Simulation summary

| Compound | Symmetry | System | Theory | Remark | Result | measured |
|---|---|---|---|---|---|---|
| rhombohedral zinc germanium nitride | R3m | biaxial ε$_∥$ = +1.6%, (0001) plane | LDA | - | unit cell dimension a 3.208 Å; c lattice constant 15.47 Å; ρ 6.001 g/cc; mean distance to the closest neighbouring atom 1.872 Å; distance from germanium to the closest atom in its first coordination shell 1.776 Å; distance from germanium to the furthest atom in its first coordination sphere 1.976 Å | - |
| Mn6InGeC2 | P4/mmm | - | MACE-MPA-0 (machine-learned potential) | - | bulk modulus K 134 GPa | - |
| omega-tantalum | P6/mmm | - | PBE+SOC | - | mean density of states in a window of roughly ±0.2 eV centred on E$_F$ 1.063 states/eV per atom; mean Fermi velocity ⟨v$_F$⟩ 4.151 10⁵ m/s | - |
| monoclinic ordered Na$_{0.5}$Li$_{0.5}$NiO$_2$ | C2/m | biaxial ε$_∥$ = +2%, (001) plane | PET-OMat-S (machine-learned potential) | - | mean atomic volume 9.7 A^3/atom | - |
| InGa2AlO6 | Cm | - | GGA-PBE | - | electron effective mass 0.25 m_0 | - |
| trigonal Cd$_4$Hg$_2$SSe$_5$ | P3m1 | - | PET-OMAD-S (machine-learned potential) | - | elastic constant C$_{44}$ 12.32 GPa; isotropic Poisson ratio (VRH) 0.376; polycrystalline longitudinal elastic wave velocity v$_l$ 3.329 km/s; transverse wave speed c$_T$ in a polycrystalline solid 1.484 km/s; elastic Debye temperature θ$_D$ 164.6 K | - |
| InBAsSb | Pmm2 | - | PET-OMat-S (machine-learned potential) | - | formation enthalpy 0.27 eV atom⁻¹ | - |
| hexagonal LaAgO$_2$ | P$\bar{6}$m2 | biaxial ε$_∥$ = -1.5%, (0001) plane | PW91 | - | DOS(E$_F$) 0.038 states/eV per atom | - |
| MgGeN2 | P3m1 | - | r²SCAN | - | unit cell dimension a 3.209 Å; c lattice constant 5.353 Å; ρ 4.347 g/cc; mean distance to the closest neighbouring atom 1.873 Å | MgGeN2 (Pna21): density = 4.41 g/cm³ (X-ray density, X-ray powder diffraction) |
| litharge-type tin monoxide | - | - | r2SCAN+rVV10 | - | mean density of states in a window of roughly ±0.4 eV centred on E$_F$ 0.037 states/eV per atom; G$_{Hill}$ 30.55 GPa; Hill-averaged Young's modulus 75.04 GPa; elastic constant C$_{11}$ 108.7 GPa; elastic constant C$_{12}$ 94.11 GPa; elastic constant C$_{13}$ 14.87 GPa | - |
| rutile iridium oxide | - | - | vdW-DF-C09 | - | mean atomic volume 10.6 A^3/atom | volume = 10.68 Å³/atom (diffraction) |
| trigonal HfTiVN$_3$ | P3m1 | biaxial ε$_∥$ = +1.6%, (10$\bar{1}$0) plane | AM05 | - | mean atomic volume 10.0 A^3/atom | - |
| tetragonal tungsten(VI) oxide | P4/nmm | - | LDA | - | G$_{Hill}$ 105.8 GPa; Hill-averaged Young's modulus 271.8 GPa; ΔE (vs. P6/mmm phase) -18.08 meV/atom; isotropic Poisson ratio (VRH) 0.285; polycrystalline longitudinal elastic wave velocity v$_l$ 7.068 km/s | - |
| Cd3SeTe2 | P-3m1 | - | GGA-PBE | - | mean atomic volume 27.2 A^3/atom | - |
| Cr4S3Se3 | R3 | +1.6% uniaxial strain along [0001], other dimensions held | LAK | - | maximum local spin moment 2.990 μ_B | - |
| ScInTe3 | P3m1 | - | PBE+D3(BJ) | doubtful: the gap is so narrow that the bands may be inverted | electron effective mass 0.44 m_0 | - |
| tetragonal barium manganese arsenide | I4/mmm | biaxial ε$_∥$ = -1%, (001) plane | LDA | - | maximum local spin moment 2.802 μ_B | unstrained BaMn2As2 (tetragonal ThCr2Si2-type, I4/mmm): ordered moment = 3.88 μB (for Mn, 10 K, neutron powder diffraction) |
| cooperite (platinum(II) sulfide) | - | biaxial ε$_∥$ = +1.5%, (100) plane | PET-OMAD-S (machine-learned potential) | - | mean atomic volume 18.6 A^3/atom | unstrained PtS (P42/mmc): volume = 18.36 Å³/atom (diffraction) |
| tetragonal TiNbN$_2$ | P4/mmm | -0.5% uniaxial strain parallel to [110] | r²SCAN | - | mean density of states in a window of roughly ±0.2 eV centred on E$_F$ 0.436 states/eV per atom; mean Fermi velocity ⟨v$_F$⟩ 8.302 10⁵ m/s | - |
| Al$_5$InTe$_3$Se$_3$ | - | 2D form | LDA | - | electron effective mass 0.33 m_0 | - |
| orthorhombic cesium copper trichloride | C222$_1$ | - | GGA-PBEsol | - | mean atomic volume 25.7 A^3/atom | CsCuCl3 (P6122): volume = 26.94 Å³/atom (diffraction) |
| rutile TaO2 | P42/mnm | - | GGA-PBE | - | formation enthalpy -2.56 eV atom⁻¹ | - |
| tetragonal AlAg | P4/nmm | same cell size and shape as AlCu | GGA-PBEsol | - | mean distance to the closest neighbouring atom 2.547 Å; mean distance d$_{avg}$ of the 10 nearest atoms from the Ag site 2.619 Å | - |
| BaSrCoNiO5 | Pmmm | -4.5% biaxial strain in the (100) plane | GGA-PBE | - | distance from strontium to the furthest atom in its first coordination sphere 2.707 Å; lattice strain perpendicular to the (100) planes 5.089 % | - |